First-principles data

PBE predicts that the (001) surface of baddeleyite TiO2 (10.0 Å film) has an electron affinity of 4.9 eV. Measurements on TiO2 (rutile, P42/mnm) find an electron affinity of 4 eV (single crystal, vacuum-reduced n-type, derived using Au work function 4.9 eV, Au Schottky barrier height).
PBEsol gives the (10-11) surface of corundum-type In2O3 (R-3c, no. 167) (6.9 Å film) an electron affinity of 6.5 eV. In the lab, In2O3 (Ia-3) shows an electron affinity of 4.3 eV.
PBE0@PBE gives the (010) surface of HfSiO4 (Cmmm, no. 65) (13.0 Å film) an electron affinity of 4.8 eV.
PBE gives the (010) surface of Ga3Sb2P (Imm2, no. 44) (18.7 Å film) an electron affinity of 4.0 eV.
WC gives the (11-20) surface of AuGaSTe (R3m) (8.5 Å film) an electron affinity of 4.2 eV.
PBE predicts that the (001) surface of stishovite (SiO2) (P42/mnm, no. 136) (6.7 Å film) has an electron affinity of 4.6 eV. Measurements on SiO2 (phase not stated) find an electron affinity of 0.9 eV.
PBE predicts that the (11-20) surface of AuAgI2 (R3m, no. 160) (4.6 Å film) has an electron affinity of 3.3 eV.
PBE predicts that the (11-20) surface of YScAlN3 (P3m1, no. 156) (6.4 Å film) has an electron affinity of 1.8 eV.
LDA predicts that a (110) thin film of ordered Mg0.5Zn0.5O (about 8 Å thick ({100} on the underlying cubic axes), with Sn for the outermost Zn) has an electron affinity of 2.9 eV.
PBEsol gives the (11-20) surface of rhombohedral GeSe (R3m) (7.8 Å film) an electron affinity of 4.2 eV. In experiments on GeSe (Pnma), the electron affinity is 4.27 eV (ionisation energy less the band gap).
PBEsol+D3 gives an atomically thin sheet of Sn3GeS2Se6 (remark: doubtful) an electron affinity of 5.2 eV.
PBE+D3(BJ) predicts that the (11-20) surface of ordered MgCl1.5Br0.5 (P-6m2, no. 187) (6.5 Å film) has an electron affinity of 3.6 eV.
HSE06 gives the (110) surface of zinc blende AlSb (13.1 Å film) (remark: doubtful: the step to a band edge, which was taken from another method's bands, may not hold here) an electron affinity of 4.0 eV. As measured, the (110) surface of AlSb (F-43m) has an electron affinity of 3.6 eV (single crystal, (110) face, 300 K).
HSE06@PBE predicts that the (010) surface of AlGa5P6 (Cm, no. 8) (5.8 Å film) has an electron affinity of 4.8 eV.
HSEsol gives an atomically thin sheet of CaCdI4 (P2/m, no. 10) (4 layers) an electron affinity of 3.9 eV.
LDA gives the (010) surface of Si2GeN4 (P21/m, no. 11) (7.4 Å film) an electron affinity of 5.0 eV.
PBE+D3(BJ) gives the (11-20) surface of Cd5S3SeTe (R3m) (8.5 Å film) an electron affinity of 4.2 eV.
revPBE+D3(BJ) predicts that an atomically thin sheet of PbSnO2 (P4/nmm, no. 129) (2 layers) has an electron affinity of 3.5 eV.
PBE+D4 gives the (11-20) surface of wurtzite InP (4.2 Å film) an electron affinity of 3.6 eV. In the lab, InP (F-43m) shows an electron affinity of 4.4 eV (300 K).
PBEsol predicts that the (11-20) surface of In3GaAlAs5 (R3m) (4.2 Å film) has an electron affinity of 3.7 eV.
PBE predicts that the (100) surface of HfO2 (C2/m, no. 12) (18.9 Å film) has an electron affinity of 2.1 eV. When HfO2 (phase not stated) is measured, the electron affinity is 2.5 eV.
PBE+D3 gives the (110) surface of Cs2LiCl3 (Cmcm) (8.4 Å film) an electron affinity of 0.9 eV.
r2SCAN predicts that the (110) surface of B3 BeS (15.5 Å film) has an electron affinity of 3.4 eV.
PBE+D3 predicts that the (101) surface of defect stannite ZnIn2Se4 (I-42m) (10.2 Å film) has an electron affinity of 4.6 eV.
r2SCAN gives the (11-20) surface of CuPt-ordered In0.5Ga0.5Sb (R3m, no. 160) (4.5 Å film) an electron affinity of 3.8 eV.
LDA gives an atomically thin sheet of PbBrI (R3m, no. 160) (2 layers) (remark: doubtful) an electron affinity of 4.3 eV.
LDA gives an atomically thin sheet of Pb4SSe2Te (Cm, no. 8) (2 layers) (remark: doubtful) an electron affinity of 3.7 eV.
PBE predicts that the (100) surface of Sr2HfZrO6 (I4/m, no. 87) (11.6 Å film) has an electron affinity of 2.1 eV.
PBE gives the (11-20) surface of Ga2Al3As4Sb (R3m) (4.1 Å film) an electron affinity of 3.7 eV.
HSE06@PBE predicts that the (100) surface of orthorhombic ZnSiN2 (10.5 Å film) has an electron affinity of 3.1 eV.
HSE06@PBE predicts that an atomically thin sheet of GeBi2Te4 (under +3% of biaxial strain in its plane) (remark: doubtful) has an electron affinity of 4.6 eV.
RPBE gives the (11-20) surface of CuPt-ordered Ga2AsSb (R3m) (8.5 Å film) an electron affinity of 3.8 eV.